Simulation summary

Be3N2 (P63/mmc) was studied in r2SCAN, where its total (electronic + ionic) dielectric constant equals 17.7.

cubic zinc monoselenide was studied in LDA, where its atomic volume equals 21.7 Å^3/atom. When it is measured, the volume is 22.55 Å³/atom (diffraction).

Within PET-OMat-S (machine-learned potential), the Co-Pd-Ni compound CoPdNi$_4$ (No. 156) (+2.4% uniaxial strain along [11-20]) is found to have an atomic volume of 11.8 Å^3/atom.

the Ti-Zr compound Ti$_3$Zr (No. 187) was studied in PBEsol, where its crystal density equals 5.369 g/cm^3, its average nearest-neighbor distance ⟨d$_{NN}$⟩ equals 2.856 Å, its unit-cell parameter a equals 2.966 Å, its c lattice constant equals 9.534 Å and its ⟨d⟩ from the Ti site to its 12 NNs equals 2.931 Å.

HfMo$_2$TiN$_2$ (hafnium molybdenum titanium nitride) (No. 6) was studied in r2SCAN, where its atomic volume equals 12.7 Å^3/atom.

the Hf-Ta-Al compound HfTaAl$_4$ (No. 216) was studied in PBEsol, where its atomic volume equals 16.1 Å^3/atom.

Within PBEsol, PbWF$_6$ (lead tungsten fluoride) (No. 225) is found to have an atomic volume of 21.4 Å^3/atom.

CdPb$_3$S$_4$ (cadmium lead sulfide) (No. 221) was studied in HSE06, where its K$_0$ equals 59 GPa.

InAlPAs (No. 160) was studied in LC-ωPBE, where its computed minimum direct energy gap equals 6.946 eV.

Ba4MgTe5 (I4/mmm) was studied in DD-RSH-CAM, where its computed minimum direct energy gap equals 2.236 eV.

the Co-Mn compound CoMn$_7$ (No. 225) was studied in HSE06 (remark: doubtful), where its net magnetic moment μ equals 3.93 μ_B/atom.

Ga$_4$NAs$_2$Sb (No. 82) was studied in HSE06, where its E$_{form}$ equals -0.23 eV/atom.

Within LDA, NiAsTe (No. 31) is found to have a lowest zone-center optical phonon frequency (negative if imaginary) of 91.32 cm-1.

Within r2SCAN, Pb$_2$NbO$_4$ (lead niobium oxide) (No. 139) is found to have a near-Fermi-level density of states (DOS, window half-width ≈ 0.2 eV) of 0.401 states/eV per atom.

Nb4Se3S (P-6m2) (at 5 GPa) was studied in r2SCAN, where its lowest zone-center optical phonon frequency (negative if imaginary) equals 94.06 cm-1.

Within r2SCAN, Zr$_2$N (zirconium nitride) (No. 141) (+3% biaxial strain in the (001) plane) (remark: without LO-TO splitting) is found to have a highest optical phonon frequency at Γ of 534 cm-1.

CaRhCl$_6$ (calcium rhodium chloride) (No. 166) was studied in PBEsol (remark: doubtful), where its unit-cell parameter a equals 11.19 Å and its ⟨d⟩ from the Ca site to its 12 NNs equals 3.444 Å.

the Au-Cu-Zn compound AuCu$_2$Zn (No. 139) was studied in PET-OMAD-S (machine-learned potential), where its K$_0$ equals 140 GPa.

Within PET-OMat-S (machine-learned potential), ZnIn$_4$P$_4$S (No. 160) is found to have a shear modulus (VRH average) of 29.71 GPa, a Young's modulus E in the Hill approximation of 76.20 GPa, a C$_{11}$ of 103.9 GPa, a C$_{12}$ of 38.82 GPa, a C$_{13}$ of 31.55 GPa and a C$_{33}$ of 114.0 GPa.

Sc$_2$In$_3$N$_5$ (scandium indium nitride) (No. 44) was studied in r2SCAN (remark: doubtful), where its m$_h$* (harmonic average over directions) equals 0.718 m_e.

Within HSE06, Ta$_3$MoZn$_2$C$_2$ (tantalum molybdenum zinc carbide) (No. 156) is found to have a near-Fermi-level density of states (DOS, window half-width ≈ 0.2 eV) of 0.234 states/eV per atom.

Within GW (G₀W₀@HSE06), BeHg$_4$Se$_5$ (beryllium mercury selenide) (No. 82) is found to have a computed band-gap energy of 0.70 eV.

Within HSE06, ScSeH (P-6m2) (on the lattice of ScSH) is found to have a computed band-gap energy of 1.31 eV.

LaBN2 (R-3m) (-0.75% biaxial strain in the (10-10) plane) was studied in PBEsol (remark: without LO-TO splitting), where its highest optical phonon frequency at Γ equals 1693 cm-1.